First-principles data

[HISS] Ga4TeS3H4 [P1]: theoretical E_g = 2.5 eV
[rVV10] CaAl2Ga4 intermetallic [I4/mmm, No. 139], using the CaMg2Ga4 cell parameters: theoretical E_g = 0.0 eV
[LC-ωPBE] barium strontium calcium arsenide (BaSrCaAs2) [Cmc21, No. 36]: theoretical E_g = 6.2 eV
[DFT-HSE06] V2ZrN [Cmmm]: theoretical E_g = 0.0 eV
[WC] Al5N2As3 [Cm]: theoretical E_g = 0.0 eV
[r2SCAN-L] CaAl2As2 [R-3m]: theoretical E_g = 0.5 eV
[DFT-HSE06] MgSeO4 (magnesium selenate) [I-4, No. 82]: theoretical E_g = 6.2 eV
[AM05] CdGa2Se4 (cadmium selenogallate) [P-42m, No. 111]: theoretical E_g = 1.0 eV; vs experiment: CdGa2Se4 (defect chalcopyrite, I-4): band gap 2.43 eV (298 K)
[DFT-HSE06] copper titanium telluride (Cu4TiTe4) [I-42m, No. 121], +1.5% strain along the [110] axis, no transverse cell relaxation: theoretical E_g = 1.6 eV
[HSE03+SOC] AgGeBi [P3m1]: theoretical E_g = 0.0 eV
[DFT-HSE06] LuAuO2 [P63/mmc]: theoretical E_g = 3.6 eV
[PBEsol+DMFT] lithium titanium rhodium silicide (LiTiRhSi) [F-43m, No. 216]: theoretical E_g = 1.0 eV
[DFT-PBEsol] tin titanium oxide (SnTi2O) [Cmmm, No. 65]: theoretical E_g = 0.0 eV
[RS-DDH] wurtzite gallium monophosphide [P63mc, No. 186]: theoretical E_g = 2.1 eV; vs experiment: GaP (wurtzite, P63mc): band gap 2.13 eV (nanostructure, 4 K)
[DFT-PBEsol] AgZn5 intermetallic [P-62m, No. 189]: theoretical E_g = 0.0 eV
[optB86b-vdW] Al5P2As3 [I-4m2, No. 119]: theoretical E_g = 1.4 eV